Calculated properties

With PBEsol, we obtain for Gd2Mo2O7 (space group Fd-3m) a volume per atom of 12.4 Å³ per atom. With PBEsol, we obtain for rhombohedral Mg₂GeSiO₆ (space group R3) an electron band mass of 0.38 m_e. Calculations on hexagonal ReWS₂Se₂ (space group P6̄m2) (+0.75% biaxial strain in the (0001) plane) with optB88-vdW yield a mean density of states in a window of roughly ±0.2 eV centred on EF of 0.509 states/eV per atom and a ⟨σ∥⟩ (tension positive) of 1.176 GPa. With r2SCAN+rVV10, we obtain for tetragonal SnSi₃ (space group P4̄m2) a volume per atom of 23.3 Å³ per atom. As measured, SnS2 (P-3m1) has a smallest direct gap of 2.88 eV (optical measurement). With WC, we obtain for SnS2 (space group I-42d) (remark: doubtful: it relaxed to a cell whose proportions differ from the given one's by over 8%) a theoretical Eg (direct) of 1.529 eV. With r²SCAN, we obtain for AuCu3-type ScIn3 (space group Pm-3m) (-1.5% biaxial strain in the (111) plane) a mean density of states in a window of roughly ±0.2 eV centred on EF of 0.473 states/eV per atom, a strain energy per atom of 4.103 meV/atom and a ⟨σ∥⟩ (tension positive) of -1.829 GPa. With LDA, we obtain for monoclinic Sn₃TiS₄Te₄ (space group C2/m) (+1.8% shear strain between [100] and [010]) a mean density of states in a window of roughly ±0.4 eV centred on EF of 0.445 states/eV per atom. Calculations on hexagonal ZnCo (space group P6̄m2) with revPBE yield a theoretical electronic band gap of 0.00 eV. Calculations on LuGaO3 (space group P63/mmc) (-2.4% biaxial strain in the (11-20) plane) with PBE (remark: doubtful) yield a strain energy per atom of 11.72 meV/atom. Experiment gives AlP (F-43m) a formation enthalpy of -164.5 kJ/mol (298 K, relative to white phosphorus). With SCAN, we obtain for cubic AlP a formation energy per atom of -0.75 eV/atom. With PBE+U, we obtain for RbNaCrO3 (space group Cmcm) a volume per atom of 15.1 Å³ per atom. With LDA, we obtain for orthorhombic AlGaB₂As₄ (space group Pmm2) an electron band mass of 0.30 m_e.